Crystal & Space group & System & Theory & Remark & Result & observed \\
\hline
B3 MgS & - & - & GGA-PBEsol & - & Voigt-Reuss-Hill Poisson ratio ν$_{VRH}$ 0.356; longitudinal wave speed c$_{L}$ in a polycrystal 6.257 km/s; polycrystalline shear wave velocity 2.961 km/s; Debye temperature Θ$_{D}$ from the average sound velocity 351.2 K & - \\
ordered BaZr$_{0.5}$Ti$_{0.5}$O$_{3}$ & P4mm & -1.5% isotropic strain within the (110) plane & rigid-ion Morse (force field) & - & average volume per atom 13.6 Å³ per atom & - \\
SrAl$_{2}$HfO$_{6}$ & Imm2 & 3 GPa & PET-OMat-S (machine-learned potential) & - & average volume per atom 10.4 Å³ per atom & - \\
TiOF$_{2}$ & P4/mmm & 6 GPa & GGA-PBEsol & doubtful & m$_{e}$* 1.20 mₑ & - \\
W2MoO9 & Cmmm & +2% biaxial strain in the (001) plane & GGA-PBEsol & doubtful: the gap is so narrow that the bands may be inverted & m$_{e}$* 0.23 mₑ & - \\
TaGaP & P-62m & +0.5% axial strain in the [0001] direction & GGA-PBEsol & - & average lateral strain -0.158 % & - \\
BaSrHf2O6 & Fm-3m & - & MACE-MPA-0 (machine-learned potential) & without LO-TO splitting & highest-frequency Γ mode without LO–TO splitting 794 cm-1 & - \\
AlIn3P4 & P-43m & - & GGA-PBE & - & formation energy -0.33 eV atom⁻¹ & - \\
TlPbI$_{3}$ & Pm-3m & - & GGA-PBE & - & average volume per atom 51.1 Å³ per atom & TlPbI3 (Cmcm): volume = 40.81 Å³/atom (diffraction) \\
MnPtPdNi$_{5}$ & Pmmm & - & GGA-PBEsol & - & lattice parameter a 3.538 angstrom; lattice parameter b 5.159 angstrom; c-axis length 5.195 angstrom; mass density 11.38 g cm⁻³; average nearest-neighbor distance 2.491 angstrom & - \\
RuCoSi$_{4}$ & R-3m & 4 GPa & GGA-PBEsol & - & lattice parameter a 3.715 angstrom; c-axis length 20.08 angstrom; mass density 5.651 g cm⁻³; average nearest-neighbor distance 2.287 angstrom; minimum distance from Ru to its nearest neighbors 2.416 angstrom; maximum distance from Ru to its first-shell neighbors 2.520 angstrom & - \\
ordered HgS$_{0.5}$Se$_{0.5}$ & P4/mmm & - & GGA-PBEsol & - & calculated VBM–CBM gap 0.00 eV & - \\